With MS-PBEl, we obtain for Li₂BaBiP (space group I4mm, #107) an average volume per atom of 24.6 Å^3/atom.

With DFT (LDA), we obtain for NaIBr₂ (space group P6₃/mmc, #194) an average volume per atom of 33.7 Å^3/atom.

Calculations on K2NiF4-type Ca₂SiO₄ (space group I4/mmm, #139) (under biaxial strain of -1% in the (100) plane) with r2SCAN+D4 yield an average volume per atom of 10.4 Å^3/atom. Measurements on unstrained Ca2SiO4 (P21/c) find a volume of 12.32 Å³/atom (diffraction).

Calculations on RuGa₂ (space group Fddd, #70) with PET-OMAD-S (machine-learned potential) yield an average volume per atom of 13.8 Å^3/atom.